r2SCAN+D3(BJ) run on aluminium monosulfide (AlS) (R-3m, #166) (remark: without LO-TO splitting) finished: highest Γ-point phonon frequency = 506 cm⁻¹
DFT-PBEsol run on ordered In0.5Al0.5P (P3m1, #156), at 1 GPa (remark: without LO-TO splitting) finished: highest Γ-point phonon frequency = 417 cm⁻¹
PET-OMat-S (machine-learned potential) run on Ru4CoAl5 (P4/mmm) (remark: without LO-TO splitting) finished: highest Γ-point phonon frequency = 362 cm⁻¹
PET-OMat-S (machine-learned potential) run on copper(II) sulphide (CuS) (P63mc, #186), -2.4% biaxial strain in the (0001) plane (remark: without LO-TO splitting) finished: highest Γ-point phonon frequency = 317 cm⁻¹ [measured: CuS (P63/mmc): highest zone-centre phonon = 475 cm⁻¹ (film, Raman spectroscopy)]
DFT-r2SCAN run on Al2La3 (Immm, #71), on the lattice of La3In2 (remark: without LO-TO splitting) finished: highest Γ-point phonon frequency = 260 cm⁻¹
DFT (LDA) run on AgCa2Sb (Fm-3m, #225) (remark: without LO-TO splitting) finished: highest Γ-point phonon frequency = 196 cm⁻¹
AM05 run on CrGe4 (Im-3m, #229) (remark: without LO-TO splitting) finished: highest Γ-point phonon frequency = 340 cm⁻¹
DFT-r2SCAN run on Ge3SeTe2 (P3m1, #156), +2.4% biaxial strain in the (0001) plane (remark: without LO-TO splitting) finished: highest Γ-point phonon frequency = 182 cm⁻¹
DFT-r2SCAN run on Ga6P3AsSb2 (P3m1, #156) (remark: without LO-TO splitting) finished: highest Γ-point phonon frequency = 366 cm⁻¹
DFT-PBEsol run on MoW5N6 (P-6m2, #187) (remark: without LO-TO splitting) finished: highest Γ-point phonon frequency = 490 cm⁻¹
DFT-r2SCAN run on potassium acid fluoride (KHF2) (R-3m, #166) (remark: doubtful: two programs disagree under PBEsol; without LO-TO splitting) finished: highest Γ-point phonon frequency = 1353 cm⁻¹ [measured: KHF2 (I4/mcm): highest zone-centre phonon = 1450 cm⁻¹ (infrared absorption between 90 and 293 K)]
DFT-PBEsol run on B2NP (P-4m2, #115) (remark: without LO-TO splitting) finished: highest Γ-point phonon frequency = 909 cm⁻¹
PET-OMAD-S (machine-learned potential) run on titanium(III) nitride (TiN) (Pm-3m, #221) (remark: without LO-TO splitting) finished: highest Γ-point phonon frequency = 465 cm⁻¹
DFT-PBEsol run on PdPtFe2 (P4/mmm, #123), +1.6% biaxial strain in the (001) plane (remark: without LO-TO splitting) finished: highest Γ-point phonon frequency = 245 cm⁻¹
DFT-PBEsol run on Sn2CdPbSe4 (Pmmm, #47), +2.25% shear strain between [100] and [010] (remark: without LO-TO splitting) finished: highest Γ-point phonon frequency = 145 cm⁻¹
DFT-PBEsol run on Ga2AlPAs2 (I-4m2, #119), +1% uniaxial strain along [100] (remark: without LO-TO splitting) finished: highest Γ-point phonon frequency = 383 cm⁻¹